[DFT-HSE06] Ca₄Ga₂N in I4₁/amd, #141: DOS near E_F (about ±0.4 eV) = 0.278 states/eV per atom
[PET-OMAD-S (machine-learned potential)] V6IrGe in Pm-3, neutral Ir vacancy, 32-atom cell, from the pure elements: formation energy = 4.87 eV
[PET-OMAD-S (machine-learned potential)] ordered Sn₀.₅Ge₀.₅Se, Bi(Se) defect (next to 2 Ge and 1 Sn) in a sheet, substituted fraction x = 1/16: ΔE_sub = 1.13 eV
[MACE-MPA-0+D3(BJ) (machine-learned potential)] La₂NbO₈Ta in C2, #5, neutral V(O) defect (site 2 of 4), 24-atom supercell, elemental reference states: formation energy = 6.07 eV
[DFT-r2SCAN] BiFr₃ in Fm3̄m, #225, (110) face, 13.3 Å slab: ionisation energy = 2.07 eV
[DFT-r2SCAN] SrRu2Ge2 in I4/mmm, Al substituting for Ge, 1 in 10: cell parameter a = 4.335 Å, unit-cell parameter c = 10.31 Å, average nearest-neighbor distance at the 4-coordinate dopant site = 2.446 Å, ΔV/V (per-atom volumes) = 0.466 %
[DFT-HSE06] ordered InSe₀.₅S₀.₅ in Pmn2₁, #31, (110) face, 3.8 Å slab: calculated minimum direct energy gap = 1.626 eV
[DFT-PBEsol] In₃Ni₂ in P3̄m1, #164, Fe(In) defect (11-fold site), substituted fraction x = 1/18: DOS near E_F (about ±0.4 eV) = 0.436 states/eV per atom, spin polarization ratio near the Fermi energy = -14.46 %, highest spin magnetic moment among all atomic sites = 2.953 μ_B
[r²SCAN+rVV10] AlMnSi in I4mm, #107, Bi(Si) defect, substituted fraction x = 1/16: calculated largest spacing between adjacent energy levels near the Fermi level = 0.497 eV, calculated energy gap between occupied and unoccupied states = 0.000 eV
[DFT-HSE06] CsIO₆Pd in P312, #149: calculated largest spacing between adjacent energy levels near the Fermi level = 3.292 eV, calculated energy gap between occupied and unoccupied states = 3.292 eV
[vdW-DF2] BaPdSb₂Zn in P4/nmm, #129, (110) face, 7.1 Å slab (remark: doubtful: it includes the strain energy of another functional's geometry): γ_surf = 0.44 J m⁻²
[HISS] AlAsGa₄Sb₄ in R3m, #160, Pb(Al) defect, substituted fraction x = 1/4: DOS near E_F (about ±0.4 eV) = 0.084 states/eV per atom
[DFT-r2SCAN] K5AuCl4 in C2/m: formation enthalpy = -1.83 eV atom⁻¹
[r²SCAN+rVV10] MnPSr in P4/nmm, #129, Cr(Mn) defect, substituted fraction x = 1/8: DOS near E_F (about ±0.4 eV) = 0.521 states/eV per atom, spin polarization ratio near the Fermi energy = -29.10 %, net spin magnetic moment per cell = 16.39 μ_B, highest spin magnetic moment among all atomic sites = 2.471 μ_B
[DFT-r2SCAN] N₂OZr₂ in I4/mmm, #139, neutral V(N) defect, 25-atom supercell, elemental reference states: formation energy = 4.13 eV
[DFT-r2SCAN] PbTiO₃ (lead titanium oxide) in C2/m, #12, (010) face, 7.6 Å slab: γ_surf = 0.55 J m⁻²
[HSE06+D3(BJ)] TaW4S8Se2 in Cm: DOS near E_F (about ±0.4 eV) = 0.173 states/eV per atom
[DFT-r2SCAN] BrIPb in Pnma, #62, (001) face, 10.6 Å slab: ionisation energy = 6.74 eV
[DFT-r2SCAN] Ba₂LaO₆Zr in C2/m, #12, neutral V(O) defect (4-fold site), cell size N_atoms = 30: DOS near E_F (about ±0.4 eV) = 0.755 states/eV per atom
[optPBE-vdW] MnS₆V₂ in C2/m, #12, two-dimensional crystal, 1 monolayer (remark: doubtful: it includes the strain energy of another functional's geometry): formation enthalpy = -0.84 eV atom⁻¹
[DFT-r2SCAN] Cu₂Mn₂Rb₂STe₃ in C2, #5 (remark: not the ground state; doubtful): m_e* = 1.06 m0
[DFT-r2SCAN] WCo3, (100) film, about 8 Å thick ({0001} on the underlying hexagonal axes): net magnetization = 0.65 μB per atom
[DFT-r2SCAN] Ag₃Pt in Pm3̄m, #221, Mo(Pt) defect, doped with 11.1% molybdenum: DOS near E_F (about ±0.4 eV) = 0.304 states/eV per atom, spin polarization ratio near the Fermi energy = -1.34 %, net spin magnetic moment per cell = 4.493 μ_B, highest spin magnetic moment among all atomic sites = 3.300 μ_B
[DFT-r2SCAN] HgZn3S4 in Pm, neutral Zn vacancy (site 1 of 6), 32-atom cell: average nearest-neighbor outward relaxation at the defect site = -0.049 Å, maximum atomic displacement in the host lattice = 0.247 Å
[DFT-HSE06] HfGeO₄ (hafnium germanate) in P4/nbm, #125: volume per atom = 10.2 Å³/atom; vs observed: HfGeO4 (I41/a): volume 10.34 Å³/atom (diffraction)
[DFT-PBEsol] BeAg2SiSe4 in I-4: second-order elastic constant C13 = 55.61 GPa, second-order elastic constant C33 = 75.84 GPa, second-order elastic constant C44 = 21.24 GPa, Poisson's ratio from the Hill-averaged bulk and shear moduli = 0.362
[DFT-PBEsol] CuIn5Se8 in C2, neutral Se vacancy (site 3 of 4), 28-atom cell: average nearest-neighbor outward relaxation at the defect site = -0.028 Å, maximum atomic displacement in the host lattice = 0.693 Å
[DFT-HSE06] CoCsF₃ in P6₃/mmc, #194, (112̄0) face, 12.5 Å slab: net magnetization = 0.60 μB per atom
[DFT-PBEsol] Al₂N₆Sc₃Y in P3̄m1, #164: calculated largest spacing between adjacent energy levels near the Fermi level = 0.205 eV, calculated energy gap between occupied and unoccupied states = 0.205 eV
[DFT-PBEsol] Sn2Si5C4Ge3 in Cm, P substituting for Ge (next to 4 Si), 16.7% P: DOS near E_F (about ±0.4 eV) = 0.200 states/eV per atom
[DFT-HSE06] Cd₂Mg₂Se₃Te in R3m, #160: calculated largest spacing between adjacent energy levels near the Fermi level = 1.403 eV, calculated energy gap between occupied and unoccupied states = 1.403 eV
[PBEsol+DMFT] CsCl-type iron monoaluminide, Pt(Fe) defect, doped with 6.25% platinum (remark: doubtful: the result may owe much to the strain of another method's geometry): highest long-lived on-site d-electron moment in the paramagnetic (PM) phase = 0.832 μ_B, maximum instantaneous local moment of a d shell = 1.841 μ_B